DFT results

Within GGA-PBEsol, MgSn2 [#155] is found to have a lattice constant a of 5.685 angstrom and a c of 15.81 angstrom.
Within r²SCAN, ordered Mg0.25Cd0.25Zn0.5Te [#6] is found to have a lattice constant a of 7.367 angstrom, a unit cell dimension b of 4.452 angstrom, a c of 7.683 angstrom and an angle between the a and c axes of the conventional cell of 90.02 deg.
Within HSE, Y2NCl3 [Pbcn] is found to have a lattice constant a of 12.84 angstrom, a unit cell dimension b of 6.698 angstrom and a c of 6.103 angstrom. Experiment gives it a = 12.761, b = 6.676, c = 6.1 Å (on the paper's own axes).
Sc13Si14W [#5] was studied in r²SCAN, where its lattice constant a equals 13.85 angstrom, its unit cell dimension b equals 9.816 angstrom and its c equals 8.650 angstrom.
Al2O6Sr3 [#139] was studied in HSE, where its lattice constant a equals 3.744 angstrom and its c equals 20.16 angstrom.
Within r²SCAN+D3(BJ), a Hf-for-Ti substitution (Hf_Ti) in BrI2Ti [#38] (1 in 8) is found to have a lattice constant a of 6.289 angstrom, a unit cell dimension b of 12.09 angstrom, a c of 7.142 angstrom, a ⟨dNN⟩ (dopant site, 7-fold coordination) of 2.797 angstrom and an atomic volume change ΔΩ/Ω0 of 1.085 %.
Al2GeS [#122] was studied in r²SCAN, where its lattice constant a equals 5.557 angstrom, its c equals 11.30 angstrom, its volumetric mass density equals 3.019 g/cc, its nearest-neighbor distance averaged over all atoms equals 2.418 angstrom and its shortest interatomic distance d_min equals 2.417 angstrom.
An In-for-Pb substitution (In_Pb) (site 3 of 3) in Pb3SSeTe [#44] (6.67% In) was studied in r²SCAN, where its lattice constant a equals 4.364 angstrom, its unit cell dimension b equals 6.318 angstrom, its c equals 13.18 angstrom, its ⟨dNN⟩ (dopant site, 6-fold coordination) equals 3.108 angstrom and its atomic volume change ΔΩ/Ω0 equals -0.193 %.
Within r²SCAN, Li substituting for Zn in Sr2MgZn [P4/mmm] (10% Li) is found to have a lattice constant a of 3.965 angstrom, a c of 8.448 angstrom, a ⟨dNN⟩ (dopant site, 8-fold coordination) of 3.475 angstrom and an atomic volume change ΔΩ/Ω0 of 0.825 %.
Within r²SCAN, AuLa2P4Pd3 [#21] is found to have a lattice constant a of 6.194 angstrom, a unit cell dimension b of 6.197 angstrom and a c of 9.607 angstrom.
An As-for-In substitution (As_In) in InNTi2 MAX phase (12.5% As) was studied in r²SCAN, where its lattice constant a equals 3.063 angstrom, its c equals 13.88 angstrom, its ⟨dNN⟩ (dopant site, 12-fold coordination) equals 2.969 angstrom and its atomic volume change ΔΩ/Ω0 equals -1.409 %.
CaZn5Zr4 [#123] was studied in r²SCAN, where its lattice constant a equals 3.382 angstrom, its c equals 16.86 angstrom, its volumetric mass density equals 6.302 g/cc, its nearest-neighbor distance averaged over all atoms equals 2.887 angstrom and its shortest interatomic distance d_min equals 2.822 angstrom.